Simulation summary

orthorhombic Er1 I1 Se1 (Pmmn), under biaxial strain of +0.5% in the (001) plane
functional: r2SCAN+D3(BJ)
remark: not the ground state
largest local spin magnetic moment μ_spin: 2.851 μ_B

orthorhombic Au2 Cu1 (Cmcm), +2% (001) biaxial strain, out-of-plane dimension fixed
functional: WC
computed band gap: 0.00 eV

orthorhombic Na2 Se3 Si1 (Cmc2₁), +1% (001) biaxial strain, out-of-plane dimension fixed
functional: HSE06
average electron effective mass: 0.30 m₀

tetragonal Ba1 Ni1 P2 V1 (I-4m2)
functional: PBEsol
lowest Γ-point phonon frequency excluding acoustic modes (imaginary reported as negative): 90.63 cm⁻¹

monoclinic I2 O1 Te1 (P2₁/c), at a pressure of 1 GPa
functional: r2SCAN-L
m_h* (harmonic average over directions): 0.867 m₀

tetragonal ordered Ga₀.₈Al₀.₂As (I-4), under biaxial strain of +1% in the (001) plane
functional: LDA
average electron effective mass: 0.04 m₀

cubic F6 Nb1 Zn1 (Fm-3m), under biaxial strain of -1% in the (001) plane
functional: TM
remark: doubtful: the average over energy may be far from the value at the Fermi level itself, and can even change the other way
density of states N(E) averaged over approximately E_F ± 0.2 eV: 1.824 states/eV per atom

rhombohedral Ba1 In2 O4 (R-3m), constrained to the BaBi₂O₄ lattice
functional: DD-r2SCANH
computed minimum direct band gap: 2.596 eV
experiment: unstrained Ba1 In2 O4 (monoclinic, P21/c): band gap = 2.8 eV (powder, diffuse reflectance)